{"formula": "vanadium mononitride (VN)", "sg": "P6_3mc", "case": "+0.5% (0001) biaxial strain", "experimental value": "unstrained VN (Fm-3m): volume = 8.77 Å³/atom (diffraction)", "xc": "DFT (PBE)", "volume [Å³/atom]": 11}
{"formula": "γ-TiCu", "experimental value": "volume = 14.22 Å³/atom (diffraction)", "xc": "PET-OMat-S (machine-learned potential)", "volume [Å³/atom]": 14}
{"formula": "IrNiGe2", "sg": "Pmn2_1", "xc": "DFT (PBEsol)", "volume [Å³/atom]": 14}
{"formula": "P2Se3", "sg": "R-3m", "xc": "PET-OMat-S+D3(BJ) (machine-learned potential)", "volume [Å³/atom]": 20}
{"formula": "Ti2HfCN2", "sg": "Imm2", "case": "+1% [100] uniaxial strain", "xc": "DFT (PBEsol)", "volume [Å³/atom]": 10}
{"formula": "MgZn3O4", "sg": "Cm", "xc": "rigid-ion Morse (force field)", "volume [Å³/atom]": 12}
{"formula": "WMo2", "sg": "P-3m1", "case": "-1.2% [0001] uniaxial strain", "xc": "PET-OMAD-S (machine-learned potential)", "volume [Å³/atom]": 15}
{"formula": "TiGeO4", "sg": "Pmmm", "xc": "PET-MAD-S 1.6 (machine-learned potential)", "volume [Å³/atom]": 10}
{"formula": "Ca2AuAs", "sg": "Fm-3m", "case": "-1.5% (110) biaxial strain", "xc": "CHGNet 0.3.0 (machine-learned potential)", "volume [Å³/atom]": 24}
{"formula": "Y2CoAl8", "sg": "P4/mmm", "case": "pressurized to 5 GPa", "xc": "CHGNet 0.3.0 (machine-learned potential)", "volume [Å³/atom]": 17}
{"formula": "Ba2SrTi3O9", "sg": "P3m1", "xc": "DFT (PBE)", "volume [Å³/atom]": 13}
{"formula": "HfPtS2Se2", "sg": "P3m1", "xc": "PBE+D3(BJ)", "volume [Å³/atom]": 22}
{"formula": "TiZr3O8", "sg": "P2/m", "xc": "DFT (PBEsol)", "volume [Å³/atom]": 12}
{"formula": "Au3PdCu4Sn4", "sg": "Amm2", "case": "-2.25% [100] uniaxial strain", "xc": "PET-OMat-S (machine-learned potential)", "volume [Å³/atom]": 18}
{"formula": "MgZnSnGeO6", "sg": "R3", "xc": "rigid-ion Morse (force field)", "volume [Å³/atom]": 11}
{"formula": "CdZnGa4O8", "sg": "F-43m", "case": "pressurized to 20 GPa", "xc": "DFT (PBEsol)", "volume [Å³/atom]": 10}
{"formula": "Ga3AlP2As2", "sg": "Cm", "xc": "PET-OMat-S+D3(BJ) (machine-learned potential)", "volume [Å³/atom]": 21}
{"formula": "MgCdTe2", "sg": "I-42d", "xc": "DFT (PBEsol)", "volume [Å³/atom]": 34}
{"formula": "CdSnSi2O7", "sg": "C2", "case": "+0.75% (001) biaxial strain", "xc": "MACE-MPA-0 (machine-learned potential)", "volume [Å³/atom]": 12}
{"formula": "TiSi3C4", "sg": "P3m1", "case": "+1.6% (0001) biaxial strain", "xc": "DFT (PBEsol)", "volume [Å³/atom]": 11}
{"formula": "BaSrFeBiO6", "sg": "F-43m", "xc": "DFT (PBE)", "remark": "not the ground state", "volume [Å³/atom]": 15}
{"formula": "magnesium metasilicate (MgSiO3)", "sg": "C2/m", "experimental value": "MgSiO3 (Pbca): volume = 10.41 Å³/atom (diffraction)", "xc": "DFT (PBEsol)", "volume [Å³/atom]": 10}
{"formula": "titanium monosilicide (TiSi)", "sg": "Cmmm", "case": "-1% [001] uniaxial strain", "xc": "DFT (PBEsol)", "volume [Å³/atom]": 14}
{"formula": "AgCo", "sg": "P-6m2", "xc": "DFT (PBEsol)", "volume [Å³/atom]": 14}
{"formula": "Pb2TiHfO6", "sg": "P4/mmm", "xc": "SevenNet-l3i5 (machine-learned potential)", "volume [Å³/atom]": 13}
{"formula": "NiPS3", "sg": "C2/m", "case": "-0.5% biaxial strain in the (001) plane", "xc": "rev-vdW-DF2", "volume [Å³/atom]": 18}
{"formula": "Al2NP", "sg": "P3m1", "case": "+0.5% (0001) biaxial strain", "xc": "DFT (PBEsol)", "volume [Å³/atom]": 15}
{"formula": "R8 germanium", "sg": "R-3", "experimental value": "Ge (Fd-3m): volume = 22.63 Å³/atom (298 K, diffraction)", "xc": "PET-MAD-S 1.6 (machine-learned potential)", "volume [Å³/atom]": 21}
{"formula": "HfZr4N5", "sg": "R-3m", "case": "-2% (0001) biaxial strain", "xc": "DFT (PBE)", "volume [Å³/atom]": 12}
{"formula": "fcc aluminum", "experimental value": "volume = 16.60 Å³/atom (diffraction)", "xc": "SCAN", "volume [Å³/atom]": 16}
{"formula": "WTi2VO8", "sg": "C2/m", "case": "-0.5% biaxial strain in the (010) plane", "xc": "DFT (PBE)", "volume [Å³/atom]": 11}
{"formula": "Na5LiSe6", "sg": "P-62m", "case": "pressurized to 6 GPa", "xc": "PET-MAD-S 1.6 (machine-learned potential)", "volume [Å³/atom]": 21}